First-principles data

DFT (PBEsol) run on In2Ga3AsN4 in P1, Be substituting for Ga (site 1 of 3), 1 in 9 finished: substitution energy E_sub = 0.74 eV
DFT (PBE) run on rock salt ScP in Fm-3m, #225, neutral P monovacancy, 32-atom cell, Sc-rich growth conditions finished: formation energy E_f = -0.23 eV
DFT (PBE) run on RuNiGe2 in Pmn21, (010) surface, 11.3 Å film finished: work function φ = 4.49 eV
DFT (r2SCAN) run on WSiC2 in P3m1, neutral Si-on-W antisite (site 2 of 3), 48-atom cell finished: average outward displacement of the defect's nearest neighbors = -0.157 angstrom, maximum host-atom displacement Δr_max = 0.163 angstrom
DFT (PBEsol) run on MoTi in Pm-3m, (110) surface, 11.1 Å film finished: E_surf = 2.30 J/m²
HSE06@PBE run on hexagonal ordered GaSe0.5S0.5 in P6_3mc, #186, neutral Se monovacancy, -1.5% biaxial strain in the (0001) plane, 32-atom supercell finished: calculated largest energy gap near the Fermi level = 0.977 eV, calculated HOMO-LUMO energy gap ΔE_HL = 0.977 eV
DFT (PBEsol) run on Mo4SeS5Te2, sheet finished: ΔH_f = -0.74 eV atom⁻¹
DFT (LDA) run on monoclinic ordered In0.75Ga0.25Se0.75S0.25 in Pm, #6 (remark: doubtful: the gap is so narrow that the bands may be inverted) finished: m_e* = 0.05 m_e
PBE0@PBE run on BaSnHf2O6 in Pmm2 finished: calculated VBM–CBM gap = 4.95 eV
DFT (PBE) run on orthorhombic ordered Zr0.5Ti0.5PtSi in Pmn2_1, #31, (100) slab, 3.9 Å thick finished: nearest-neighbor distance averaged over all atoms = 2.549 angstrom, z_max − z_min of the slab's atomic positions = 2.568 angstrom, minimum interatomic distance = 2.488 angstrom
RPBE run on hexagonal BaBe3O4 in P-62c, #190, neutral Be monovacancy (4-fold site), 64-atom simulation cell finished: total magnetic moment per cell = 2 μB, largest on-site spin moment = 0.359 μB
DFT (PBEsol) run on trigonal Sn2GeSeTe2 in P3m1, #156, (11-20) slab, 8.7 Å thick (remark: doubtful: it includes the strain energy of another functional's geometry) finished: E_surf = 0.37 J/m²
DFT (PBEsol) run on cubic MoGe in P2_13, #198, (001) slab, 4.9 Å thick finished: work function φ = 4.60 eV
PET-MAD-S 1.6 (machine-learned potential) run on hexagonal TaC in P6_3/mmc, #194, (11-20) slab, 3.7 Å thick finished: E_surf = 2.48 J/m²; vs lab value: TaC (phase not stated): mean surface energy 1.29 J/m² (1373 K)
DFT (PBEsol) run on trigonal ZnCd2Se2Te in P3m1, #156, Bi incorporated on the Se sublattice (next to 4 Cd), 12.5% Bi doping (remark: doubtful: the moment doesn't fit the electron count, so bands are partly filled on this k-mesh) finished: total magnetic moment per cell = 0.556 μB, largest on-site spin moment = 0.111 μB
DFT (r2SCAN) run on orthorhombic PdSn, (100) slab, 9.1 Å thick finished: E_surf = 1.28 J/m²
DFT (PBE) run on monoclinic ZrGeO4 in P2_1/c, #14 finished: ΔH_f = -2.40 eV atom⁻¹
r2SCAN+rVV10 run on monoclinic CoPtNi2Si4 in P2_1/m, #11, (100) slab, 7.7 Å thick finished: work function φ = 5.23 eV
DFT (PBE) run on orthorhombic TiO2 in Pnma, #62, (001) slab, 9.1 Å thick finished: calculated E_g^dir = 2.685 eV; vs lab value: bulk TiO2 (anatase, I41/amd): smallest direct gap 3.98 eV (experiment quoted from earlier work)
MACE-MPA-0 (machine-learned potential) run on Ga3PAsSb in P3m1 finished: volume = 24.6 Å³ per atom
DFT (PBEsol) run on Zn5S3Se2 in R3m, (11-20) surface, 5.8 Å film finished: nearest-neighbor distance averaged over all atoms = 2.303 angstrom, z_max − z_min of the slab's atomic positions = 4.365 angstrom, minimum interatomic distance = 2.240 angstrom
DFT (r2SCAN) run on BaSn3 in P63/mmc (remark: doubtful: it includes the strain energy of another functional's geometry) finished: ΔH_f = -0.44 eV atom⁻¹; vs lab value: formation enthalpy -46.5 kcal/mol (298 K)
DFT (PBEsol) run on trigonal InGaAlP3 in P3m1, #156, Si incorporated on the Al sublattice (site 1 of 2), 1 out of 6 (remark: doubtful) finished: total magnetic moment per cell = 0.375 μB, largest on-site spin moment = 0.048 μB
PET-OMAD-S (machine-learned potential) run on monoclinic TiZnTe4 in P2/m, #10, neutral Zn monovacancy, relative to the pure elements, supercell of 24 atoms finished: formation energy E_f = 0.90 eV
DFT (PBEsol) run on monoclinic Pd2Al3 in C2/m, #12, biaxially strained by -1.5% in the (11-20) plane finished: a = 7.166 angstrom, b-axis length = 4.251 angstrom, c-axis lattice parameter = 5.086 angstrom
PBE+D3(BJ) run on Bi2Sb2Se3Te3 in Cm, sheet, 3 layers (remark: doubtful) finished: E_vac − E_VBM = 5.35 eV
MACE-MPA-0 (machine-learned potential) run on monoclinic ordered Cd0.25Mg0.25Zn0.5O in Pm, #6 finished: G_VRH = 31.98 GPa, Young's modulus E in the Hill approximation = 87.31 GPa, maximum zone-centre vibrational frequency of the computational cell = 526.0 1/cm, CdZn3O4–CdMg3O4 mixing energy (Pm endmembers as reference) = -2.083 meV per atom, polycrystalline Poisson's ratio ν (Hill average) = 0.365, speed of sound (longitudinal, polycrystalline) = 5.413 km/s
DFT (LDA) run on monoclinic Li3AlGa2S3Se3 in Cm, #8, (010) slab, 5.5 Å thick finished: electron affinity = 3.76 eV
DFT (PBE) run on trigonal ordered Ta0.5Nb0.5C in P3m1, #156, neutral Nb monovacancy, 36-atom simulation cell finished: average outward displacement of the defect's nearest neighbors = 0.035 angstrom, maximum host-atom displacement Δr_max = 0.076 angstrom
DFT (PBEsol) run on cubic Cs2MnF6 in Fm-3m, #225, neutral Mn monovacancy, 36-atom simulation cell finished: average outward displacement of the defect's nearest neighbors = -0.008 angstrom, maximum host-atom displacement Δr_max = 1.037 angstrom
DFT (r2SCAN) run on ZrPt3SeS7, sheet finished: nearest-neighbor distance averaged over all atoms = 2.410 angstrom, thickness between the outermost atoms = 2.990 angstrom, a = 7.085 angstrom, b-axis length = 12.27 angstrom, average distance from Pt to its 6 nearest neighbors = 2.418 angstrom, average distance from Zr to its 6 nearest neighbors = 2.599 angstrom
DFT (PBEsol) run on rhombohedral CSi3 in R3m, #160 finished: ΔH_f = 0.26 eV atom⁻¹